Calculated properties

| compound | symmetry | functional | theoretical VBM–CBM gap [eV] | experimental value |
|---|---|---|---|---|
| Cs1 Fe1 N3 Pa1 | P2_1/m, No. 11 | r²SCAN | 0.84 | - |
| Ag2 F2 O6 Se2 Zr1 | Cmce, No. 64 | r²SCAN | 2.54 | band gap = 3.12 eV (powder, 295 K, diffuse reflectance) |
| Ag1 F9 Xe1 | I4/m, No. 87 | HSE | 3.57 | - |
| Ca1 La4 Ru1 | P2_1/m, No. 11 | r²SCAN | 0.00 | - |
| K4Mo2O6S2·3H2O | C2/c, No. 15 | HSE | 4.39 | - |
| Hg1 Np1 S2 | P-3m1, No. 164 | HSE | 1.08 | - |
| NaMgCrF6 | P-31c | HSE | 6.05 | - |
| Ac3 K4 S8 U1 | R-3m, No. 166 | HSE | 1.34 | - |